Computed values

r2SCAN gives the FePt2Be (102) surface (P4/mmm) a work function Φ of 5.10 eV.
r2SCAN gives LaCo2GeN (Cmcm) a theoretical band gap E_g of 0.00 eV.
derived from G0W0@HSE06 predicts that MgZn4Te5 (P3m1) has a G₀W₀ quasiparticle gap opening relative to HSE06 of 0.50 eV.
r2SCAN gives the TiGeF6 (210) surface (Fm-3m) an ionization energy of 7.86 eV.
AFQMC on cohesion (with the RPA's size correction) predicts that HgBeTe2 (I-42d) has a cohesive energy from auxiliary-field quantum Monte Carlo of 2.539 eV per atom and a correlation fraction of the cohesive energy (E_coh^corr/E_coh) of 46 %.
r2SCAN predicts that CuMg2AlSe4 (I-42m) has a ΔE_f of -1.10 eV per atom.
r2SCAN predicts that the (010) surface of MnCo6Al5 (Cmmm) has a surface energy per unit area of 2.11 J/m2.
r2SCAN gives eta-carbide-type Ti4Ni2O a highest magnetic moment on any atom of 0.46 Bohr magnetons, a magnetisation μ_0M of 0.40 T, a magnitude of the spin polarisation P at the Fermi energy of 43 % and a FM stabilisation energy against the most favourable competing order of 7 meV per magnetic atom.
r2SCAN gives Cr3S4-type FeTi2S4 a ρ of 3.92 g/cm3, an energy relative to competing phases of 2 meV/atom, an E_coh of 5.02 eV per atom and a density of states at the Fermi level of 0.39 per eV per atom. Experimentally, it has a density of 3.95 g/cm³ (heideite).
r2SCAN gives Mn2Co3Si (P6_3/mmc) a volume per atom of 12.2 A^3/atom.
r2SCAN gives AcGaO3 (Pm-3m) a volume per atom of 12.3 A^3/atom.
r2SCAN gives the Ag3Hf2F14 (001) surface (C2/m) a surface energy per unit area of 0.43 J/m2.
r2SCAN+rVV10 gives AgHg2GaSe4 (I-42m) a volume per atom of 26.7 A^3/atom.
r2SCAN gives potassium metastannate (Pnma) an average potential for lithium uptake down to 1.5 V of 1.62 V, a capacity for lithium uptake on discharge to 1.5 V of 128 mAh/g, a volume expansion on discharge to 1.5 V vs. Li metal of 17 % and a maximum relative contribution of tin reduction to the capacity of 100 %.
r2SCAN predicts that YNiAl2 (Cmcm) has a magnetization M of 0.00 μB/atom.
r2SCAN gives the TlY4S3 (20-23) surface (P6_3/mmc) a surface energy per unit area of 0.96 J/m2.
r2SCAN+rVV10 predicts that Ge3Se4 (P2_12_12_1) has a ρ of 4.89 g/cm3, an energy relative to competing phases of 85 meV/atom and an E_coh of 3.47 eV per atom.
HSE06 predicts that Ba5OS4 (R-3m) has a theoretical band gap E_g of 3.11 eV.
r2SCAN+rVV10 predicts that SrH2Cl4 (Fddd) has a bulk modulus B of 26 GPa.
r2SCAN predicts that Ti2MoCu (P4/mmm) has a ΔE_f of -0.13 eV per atom.
r2SCAN gives lithium calcium germanate (I-42m) a magnetization M of 0.00 μB/atom.
r2SCAN+rVV10 gives Cs2Ca3I8 (P-1) (no spin) a ρ of 3.64 g/cm3 and an E_coh of 3.32 eV per atom.
r2SCAN gives the (120) surface of Ti3Mo3B4 (Amm2) a surface energy per unit area of 3.27 J/m2.
vdW-DF3-opt2 predicts that PdSO3 (P21/m) has a volume per atom of 14.3 A^3/atom.
HSE06+D3 predicts that C18H5BO2NSClF10 (P-1) has a magnetization M of 0.00 μB/atom.
r2SCAN predicts that YIr3B2 (P6/mmm) has a volume per atom of 13.4 A^3/atom. Experimentally, YIr3B2 (C2/m) has a volume of 13.18 Å³/atom (diffraction).
r2SCAN predicts that lithium strontium orthosilicate (I-42m) has a theoretical E_g^dir of 6.37 eV.
r2SCAN gives MgGa2SnN4 (I-4) a ΔE_f of -0.54 eV per atom.
r2SCANh gives wurtzite-derived Mg2SbN3 (Cmc2_1) a theoretical E_g^dir of 2.71 eV, a ρ of 4.39 g/cm3 and an energy relative to competing phases of 6 meV/atom.
HSE06 gives InGeO3 (P-31m) a theoretical band gap E_g of 2.74 eV.
r2SCAN gives the DyPd15Sn4 (112) surface (P4/mmm) a surface energy per unit area of 1.48 J/m2.
r2SCAN predicts that the (102) surface of MgBeS2 (I-42d) has a surface energy per unit area of 0.63 J/m2.